Simulation summary

Crystal, Symmetry, Case, Method, Remark, Result, experiment
Hf6CoGa2, P-62m, (11-21) surface, DFT (r2SCAN), -, surface energy 1.96 J/m², -
CsHg(NO₃)Cl₂, P6₃/mmc, -, G0W0@r2SCAN, -, computed band gap by G0W0 6.17 eV, band gap = 3.1 eV
ScMg₂Au₃, P3̄m1, (112̄0) surface, DFT (r2SCAN), -, surface energy 1.05 J/m², -
SrGaIrO₆, P312, -, DFT (r2SCAN), the crystal is unstable, energy to give off O2 -1.55 eV per molecule, -